When ZnS (phase not stated) at ambient pressure is measured, the refractive index is 2.36 (at 600 nm). When ZnS (wurtzite, P63mc) at ambient pressure is measured, the size of the birefringence is 0.004 (single crystal, at 1400 nm). When ZnS (zincblende, F-43m) at ambient pressure is measured, the electronic permittivity is 5.07. According to DFT-PBEsol, 15R-ZnS (R3m) (at 6 GPa) has a softest optical mode frequency at q = 0 (negative if unstable) of 45.07 cm^-1, an ε_∞ (isotropic average) of 6.075, a long-wavelength refractive index n_∞ averaged over polarisation directions of 2.465 and a birefringence Δn (n_e − n_o) of 0.014.
At the DFT-r2SCAN level, ordered HgTe0.5S0.5 (R-3m) (at the lattice parameters of Pb2TeS) shows a calculated electronic band gap of 0.0 eV.
According to PET-OMat-S+D3(BJ) (machine-learned potential), gamma-silicon nitride ((001)-plane biaxial strain: +1.2%) has a strain energy of 4.399 meV atom⁻¹ and a mean in-plane normal stress in the tension-positive convention of 6.951 GPa.
According to DFT-PBEsol, CuPtAsI (P3m1) has an E_form of 0.0 eV atom⁻¹.
Measurements on unstrained SiO2 (P42/mnm) find an optical gap of 8.75 eV (single crystal, 290 K, optical absorption threshold). At the DFT-HSE06 level, cristobalite silica (P41212) ((110)-plane biaxial strain: +1%) shows a calculated minimum direct band gap of 7.582 eV.
According to PET-MAD-S 1.6 (machine-learned potential), SrMgS2 (R-3m) has a cell volume per atom of 22 Å³/atom.
According to PBEsol+D3(BJ), sodium hydrosulfide (R3m) has a cell volume per atom of 16 Å³/atom.
According to DFT-PBE, HfTi2MoSi4 (Pmm2) has a calculated electronic band gap of 0.0 eV.
At the HSE06@PBE level, GaAlN2 (P4/mmm) shows a calculated electronic band gap of 2.4 eV.
According to DFT-PBEsol, TaGe (F-43m) has a near-Fermi-level density of states (DOS, window half-width ≈ 0.2 eV) of 0.827 states/eV per atom, a mean carrier speed at the Fermi energy of 3.798 10⁵ m/s, an elastic tensor component C11 of 104.5 GPa, an elastic tensor component C12 of 93.77 GPa and an elastic tensor component C44 of -15.26 GPa.
According to DFT-PBE, an atomically thin sheet of BiSbSe2Te (in-plane ε_xx = ε_yy = +2%) (remark: without LO-TO splitting) has a highest-frequency Γ mode without LO–TO splitting of 170 cm^-1.
According to RPBE, CrInF5 (Immm) has a net magnetization of 0.6 μB/atom.
According to DFT-PBEsol, LiLaGeP2 (Pmmm) (at the lattice parameters of LiLaSnP2) has an avg. NN distance r_NN of 2.684 angstrom and an avg. NN distance at the Ge site (8 neighbors) of 2.836 angstrom.
At the DFT-PBE level, Ho2NiB6P4 (Pbam) shows a cell volume per atom of 14 Å³/atom.
At the GFN1-xTB (tight binding) level, ordered WS1.25Se0.75 (P3m1) ((0001)-plane biaxial strain: -3%) shows a calculated electronic band gap of 1.1 eV.
According to DFT (LDA), RbW2O6 (Fd-3m) (-0.8% biaxial strain in the (001) plane) has a strain energy of 1.848 meV atom⁻¹ and a mean in-plane normal stress in the tension-positive convention of -1.994 GPa.
According to AM05, CuCd4As3 (P-6m2) (remark: doubtful: it includes the strain energy of another functional's geometry) has an E_form of 0.2 eV atom⁻¹.
According to revTPSS, Na2CdSe2O6 (R-3m) has an E_form of -1.2 eV atom⁻¹.
At the DFT-r2SCAN level, ordered MnS0.5Se0.5 (R-3m) ((0001)-plane biaxial strain: +1.5%) shows a cell volume per atom of 19 Å³/atom.
According to DFT-PBEsol, B20-type manganese monogermanide ((001)-plane biaxial strain: -0.75%) has a cell volume per atom of 13 Å³/atom.
According to DFT-PBEsol, KVOS (Pmm2) has a near-Fermi-level density of states (DOS, window half-width ≈ 0.2 eV) of 0.400 states/eV per atom, a mean carrier speed at the Fermi energy of 2.451 10⁵ m/s, a spin polarization near the Fermi level of 99.89 % and a largest local magnetic moment (spin contribution) of 1.772 μB.
At the SevenNet-0+D3(BJ) (machine-learned potential) level, magnesium niobate (P2/c) shows a softest optical mode frequency at q = 0 (negative if unstable) of 60.66 cm^-1.
At the MACE-MPA-0 (machine-learned potential) level, ordered Zr0.25Ti0.75O2 (P2) (ε_[001] = +0.8%, uniaxial) shows a cell volume per atom of 11 Å³/atom.
According to DFT-PBEsol, TaW3Mo2N6 (P3m1) ((0001)-plane biaxial strain: -0.8%) has a cell volume per atom of 10 Å³/atom.
At the DFT-PBEsol level, ordered ZrAs1.25P0.75 (Pm) (remark: doubtful: it includes the strain energy of another functional's geometry) shows an E_form of -1.0 eV atom⁻¹.
At the PET-OMat-S (machine-learned potential) level, ordered Mg0.5Zn0.5O (P-4m2) ([110]–[001] shear strain: +1.8%) shows a strain energy of 0.855 meV atom⁻¹ and a shear component of the stress tensor of 1.253 GPa.
According to DFT-r2SCAN, Sr2SnNbO6 (P4/mmm) has an E_form of -2.8 eV atom⁻¹.
According to optB86b-vdW, ordered Nb0.5Ta0.5Mo (Fm-3m) ((001)-plane biaxial strain: -1%) has a calculated electronic band gap of 0.0 eV.
According to DFT-PBEsol, BaSn3 (Pm-3m) has a softest optical mode frequency at q = 0 (negative if unstable) of -56.90 cm^-1.
Measurements on unstrained HfO2 (P21/c) find a volume of 11.53 Å³/atom (diffraction). At the DFT (LDA) level, rutile hafnium oxide ((001)-plane biaxial strain: +1.5%) shows a cell volume per atom of 12 Å³/atom.
At the PBE+D3(BJ) level, Li3Cl2Br (P-6m2) shows a cell volume per atom of 17 Å³/atom.
According to DFT-PBEsol, an atomically thin sheet of WReO6 (in-plane ε_xx = ε_yy = -0.5%) has a near-Fermi-level density of states (DOS, window half-width ≈ 0.2 eV) of 0.233 states/eV per atom, a strain energy of 1.071 meV atom⁻¹ and a mean normal membrane stress (tension positive) of -1.739 N/m.